First-principles data

DFT-HSE06 predicts that CsScSe2 (R-3m) has a theoretical band gap of 2.2 eV.

DFT-r2SCAN gives tetragonal Mo₂ZnSi₂ (P4/mbm, tetragonal) a theoretical band gap of 0.0 eV.

G0W0 with spin-orbit coupling gives monoclinic GaAl₂Sb₃ (Cc, monoclinic) a theoretical band gap of 1.6 eV.

r2SCANh predicts that Bi4Ge5OsO18 (P1) has a theoretical band gap of 2.2 eV.

DFT-r2SCAN gives monoclinic RbKSnO₃ (C2/c, monoclinic) a theoretical band gap of 2.8 eV.

G0W0 with spin-orbit coupling predicts that monoclinic Ta₂Mo₂O₁₁ (C2/m, monoclinic) has a theoretical band gap of 3.0 eV.

r2SCAN+rVV10 predicts that tetragonal ordered Mg₀.₅Hg₀.₅S (I4̄2d, tetragonal) has a theoretical band gap of 1.7 eV.

G0W0 with spin-orbit coupling gives orthorhombic BiO₂ (bismuth dioxide) (Pna2₁, orthorhombic) a theoretical band gap of 2.4 eV. Measurements on BiO2 (C2/c) find an optical gap of 2.0 eV (at an unstated temperature).